With r2SCAN, we obtain for Pt<sub>6</sub>AlPb intermetallic (I4/mmm, #139) a crystallographic density D<sub>x</sub> of 16.57 g/cm3, a decomposition energy (negative if stable) of 67 meV per atom, a cohesive energy of 5.44 eV atom⁻¹ and a density of states at the Fermi level of 0.72 per eV per atom.
With r2SCAN, we obtain for the (0001) surface of FeW7Se16 (P-6m2) a surface energy per unit area of 0.04 J m-2.
Calculations on a P<sub>S</sub> center in LiAgSiS<sub>3</sub> (P2<sub>1</sub>/c, #14) with the study of a defect (r2SCAN+rVV10, along one configuration coordinate) yield a defect Huang-Rhys factor S of 6.6.
With r2SCAN+rVV10, we obtain for ZnSn(BO3)2 (R-3) a calculated VBM–CBM gap of 3.94 eV.
With r2SCAN, we obtain for the (111) surface of Hf3Re2N (P4132) a surface energy per unit area of 2.56 J m-2.
With the study of a defect in DD-RSH-CAM (with r2SCAN+rVV10's lattice and size correction), we obtain for a V<sub>Cl</sub> center in RbKAgSeCl (Cmc2<sub>1</sub>, #36) a DD-RSH-CAM donor transition level below the conduction band minimum of 0.30 eV and a DD-RSH-CAM depth of the deepest anion vacancy defect level, measured from the nearer of the VBM and CBM of 0.30 eV.
With PBE0, we obtain for Y<sub>7</sub>Bi<sub>3</sub>O<sub>10</sub>Cl<sub>10</sub> (Pm, #6) a formation enthalpy of -2.67 eV atom⁻¹.
With HSE06, we obtain for ditin trioxide (R3m, #160) a formation enthalpy of -1.32 eV atom⁻¹.
With a hybrid's calculation of manganese's light (HSE06 ΔSCF on r2SCAN+U's structure, scaled to measurement), we obtain for MgZnSiO<sub>4</sub> (Imma, #74) (ion: Mn2+, site: Mg) a Mn²⁺ emission energy of 1.66 eV.
Calculations on Ni17Rh2O20 (P-1) with r2SCAN+U yield an energy advantage of parallel spin alignment over the best alternative arrangement of -90 meV per magnetic atom.
Calculations on K<sub>6</sub>Li<sub>3</sub>Al<sub>3</sub>Sb<sub>2</sub>As<sub>4</sub> (C2/c, #15) with r2SCAN+rVV10 yield a cell volume per atom of 26.2 Å³ per atom.
With an optimally tuned hybrid with spin-orbit coupling, we obtain for KLaCu2Sb2S6 (Pmn21) a calculated VBM–CBM gap of 1.99 eV.
Calculations on hafnium mercury boride (Hf<sub>2</sub>Hg<sub>2</sub>B<sub>3</sub>) (R-3m, #166) with r2SCAN yield a net magnetization of 0.00 μB per atom.
Calculations on NaBa<sub>5</sub>(BO<sub>3</sub>)<sub>3</sub>Te (I4cm, #108) with HSE06 yield a formation enthalpy of -2.68 eV atom⁻¹.
With r2SCAN, we obtain for potassium rhodium phosphide (KRh<sub>2</sub>P<sub>2</sub>) (I4/mmm, #139) a cell volume per atom of 20.0 Å³ per atom. Measurements on it find a volume of 19.59 Å³/atom (diffraction).
With r2SCAN+rVV10, we obtain for Ir<sub>2</sub>Te<sub>3</sub>Se<sub>3</sub> (Pmn2<sub>1</sub>, #31) (spin polarisation off) a crystallographic density D<sub>x</sub> of 9.04 g/cm3 and a cohesive energy of 4.13 eV atom⁻¹.
With HSE06, with the vacuum from r2SCAN+rVV10, we obtain for RbNbTeO<sub>6</sub>(010) surface (Imma, #74) an electron affinity χ of the lowest-energy surface calculated with HSE06 of 3.53 eV.
With r2SCAN, we obtain for Al<sub>2</sub>SeO<sub>6</sub>(210) surface (P4<sub>2</sub>/mnm, #136) (remark: may be polar) a surface energy per unit area of 1.51 J m-2.
With r2SCAN, we obtain for magnesium hafnium zirconium oxide (Mg<sub>2</sub>Hf<sub>3</sub>Zr<sub>2</sub>O<sub>12</sub>) (P-1, #2) a crystallographic density D<sub>x</sub> of 7.23 g/cm3, a decomposition energy (negative if stable) of 41 meV per atom and a cohesive energy of 7.14 eV atom⁻¹.
With r2SCAN+DMFT at 600 K with a fixed double counting, paramagnetic, we obtain for G-phase V<sub>6</sub>Ni<sub>16</sub>Si<sub>7</sub> (double counting: fixed, kelvin: 600) a DMFT bandgap E<sub>g</sub> in the PM phase of 0.0 eV and an effective mass enhancement from dynamical mean-field theory of 1.49.
With rev-vdW-DF2, we obtain for Cs3Li2GeAsP2 (C2/m) a formation enthalpy of -0.54 eV atom⁻¹.
With r2SCAN, we obtain for Na3Sc2V3O12 (Ia-3d) a formation enthalpy of -2.89 eV atom⁻¹.
Calculations on barium tellurate (Pbcn, #60) with r2SCAN yield a net magnetization of 0.00 μB per atom.
Calculations on Bi<sub>3</sub>Sb<sub>2</sub>Br<sub>2</sub>F<sub>13</sub> (Cc, #9) with r2SCAN+D4 yield a bulk modulus K of 25 GPa.
With r2SCAN+U+rVV10, we obtain for HPO<sub>3</sub> (P2<sub>1</sub>, #4) a bulk modulus K of 24 GPa.
With r2SCAN, we obtain for the (112) surface of Ni2GaSi2 (I4/mmm) (no spin) a work function of 4.43 eV.
Calculations on calcium tantalum nitride (CaTaN<sub>2</sub>) (Fd-3m, #227) (compare: mixture) with LDA yield a DFT-LDA atomic volume of 11.50 Å³ per atom and a formation energy in the local density approximation of -1.613 eV atom⁻¹. Measurements on CaTaN2 (R-3m) find a formation enthalpy of -643.7 kJ/mol (powder, high-temperature oxide melt drop solution calorimetry).
Calculations on PtCu intermetallic (P-6m2, #187) with r2SCAN yield a surface energy for the energetically favored orientation and termination of 1.21 J m-2 and a Φ (lowest-energy face, lowest-energy termination) of 5.69 eV.
Calculations on Rb6OSeF2 (R-3) with r2SCAN yield a formation enthalpy of -1.79 eV atom⁻¹.
With DD-RSH-CAM with spin-orbit coupling, we obtain for Al<sub>5</sub>SbAs<sub>4</sub> (I-4, #82) a calculated VBM–CBM gap of 1.94 eV.
With r2SCAN+rVV10, we obtain for Cs<sub>2</sub>MgSnSe<sub>2</sub>S<sub>2</sub> (P-42<sub>1</sub>m, #113) a formation enthalpy of -1.21 eV atom⁻¹.
With r2SCAN+rVV10, we obtain for radium nitrate (P-1, #2) a net magnetization of 0.00 μB per atom.